[evGW0@PBEsol] NaCuClI (space group P3m1): calculated Eg = 3.14 eV
[vdW-DF-C09] L11 PtAg (space group R-3m): calculated Eg = 0.00 eV
[HISS] lanthanum tungsten nitride LaWN2 (space group P4/mmm): calculated Eg = 0.00 eV
[MN15-L] MgAt2 (space group I-42d): calculated Eg = 2.82 eV
[LDA] cadmium bromide, nanosheet, two layers, turned 180°, Br over Cd: calculated Eg = 2.97 eV
[mTASK] LaAu4In intermetallic (space group F-43m): calculated Eg = 0.00 eV
[PBEsol] LaNbO4 (space group Cmc21): calculated Eg = 2.95 eV; vs observed: LaNbO4 (monoclinic fergusonite, C2/c): band gap = 4.35 eV (powder, UV-vis diffuse reflectance)
[GW (G₀W₀@HSE06)] GeSeS (space group P-4m2), 2 + 2 superlattice: calculated Eg = 1.66 eV
[HISS+SOC] NbMo2 (space group P-3m1): calculated Eg = 0.00 eV
[PBEsol] Hf2CoPd intermetallic (space group Amm2): calculated Eg = 0.00 eV
[HISS] Ta3W3Au2 intermetallic (space group R32), 1 + 1 superlattice: calculated Eg = 0.00 eV
[WC] RhAl2 intermetallic (space group Fm-3m): calculated Eg = 0.00 eV
[r²SCAN-L] Hf2Ge (space group I4/mcm): calculated Eg = 0.00 eV; vs observed: band gap = 0 eV (metallic, no gap)
[MN12-SX] YPtNiIn intermetallic (space group P6_3mc): calculated Eg = 0.00 eV
[HSE06] Y2Ir3Ga intermetallic (space group R-3m): calculated Eg = 0.00 eV
[r2SCAN] MgCu2SnSe2S2 (space group P222), 2 + 2 superlattice (remark: doubtful: the gap is so narrow that the bands may be crossed or inverted): calculated Eg = 0.09 eV